| compound | space group | case | functional | remark | result | experiment |
|---|---|---|---|---|---|---|
| cubic intermetallic HfRuRhIn | F-43m, no. 216 | Rh_Hf^× defect, supercell size: 32 atoms | optB88-vdW | doubtful: the average over energy may be far from the value at the Fermi level itself, and can even change the other way | electronic density of states near the Fermi level (within about 0.4 eV) 0.356 states/eV per atom | - |
| monoclinic CsSnFBr2 | P2_1/m, no. 11 | (010) surface plane, slab thickness = 8.7 Å | optB88-vdW | doubtful: it includes the strain energy of another functional's geometry | surface energy 0.36 J m-2 | - |
| Cr8Rh | I4/mmm | (101) surface, 10.8 Å film | OFR2 | doubtful: it includes the strain energy of another functional's geometry | surface energy 3.28 J m-2 | - |
| hexagonal yttrium nickel germanide (YNi6Ge6) | P6/mmm, no. 191 | (10-11) surface plane, slab thickness = 7.7 Å | GGA-PBEsol | - | surface energy 1.42 J m-2 | - |
| tetragonal intermetallic Pt2CuIn | I4/mmm, no. 139 | - | r²SCAN | - | electronic density of states near the Fermi level (within about 0.4 eV) 0.280 states/eV per atom | - |
| La2Pt4AuSn3 | P-4m2 | neutral Pt vacancy (site 3 of 3), 30-atom cell | r²SCAN | - | electronic density of states near the Fermi level (within about 0.4 eV) 0.577 states/eV per atom | - |
| LiZrSe2 | - | (11-20) film, about 11 Å thick | r²SCAN | - | electronic density of states near the Fermi level (within about 0.2 eV) 0.312 states/eV per atom | - |
| orthorhombic InGaPAs | Pmm2, no. 25 | (010) surface plane, slab thickness = 18.3 Å | DFT-LDA | doubtful: it includes the strain energy of another functional's geometry | surface energy 0.80 J m-2 | - |
| wolframite-type magnesium wolframate | P2/c, no. 13 | As_O defect (next to 1 W), substituted fraction x = 1/16 | HSE | doubtful: differences from other cells or methods may come from unequal k-meshes, smearings or other settings | largest on-site spin moment 0.398 μB | - |
| monoclinic intermetallic Au5Cu2 | C2/c, no. 15 | (110) surface plane, slab thickness = 8.9 Å | GAM | doubtful | electronic density of states near the Fermi level (within about 0.2 eV) 0.239 states/eV per atom | - |
| monoclinic sodium lithium hafnium oxide (Na2Li2HfO4) | C2/m, no. 12 | V_Li^× defect, supercell size: 27 atoms | GGA-PBEsol | - | computed widest band gap in the vicinity of the Fermi level 3.395 eV; computed highest occupied to lowest unoccupied eigenvalue gap 0.000 eV | - |
| TaNb2Mo5 | I4/mmm | (100) surface, 4.5 Å film | rMS-RPBEl | doubtful | electronic density of states near the Fermi level (within about 0.2 eV) 1.324 states/eV per atom | - |
| CsAgSe4 | P212121 | (100) surface, 8.6 Å film | HSE | - | computed energy band gap 0.90 eV | bulk CsAgSe4 (P212121): band gap 1.63 eV (optical diffuse reflectance) |
| monoclinic potassium trifluoromanganate (KMnF3) | P2_1/m, no. 11 | - | GGA-PBEsol | not the ground state | cell parameter a 5.884 Å; length of lattice vector b 8.343 Å; unit-cell parameter c 5.896 Å; density 3.466 g/cm^3; mean NN distance 2.223 Å; conventional unit cell angle β 90.09 ° | KMnF3 (perovskite, Pm-3m): density 3.38 g/cm³ (X-ray density) |
| alpha-PbO2-type manganous fluoride | - | V_Mn^× defect, supercell size: 24 atoms | GGA-PBEsol | - | net spin magnetization integrated over the cell 3 μB; largest on-site spin moment 4.252 μB | - |
| cubic radium telluride (RaTe) | Fm-3m, no. 225 | (001) surface plane, slab thickness = 10.7 Å | HSE | - | ionization energy 4.67 eV | - |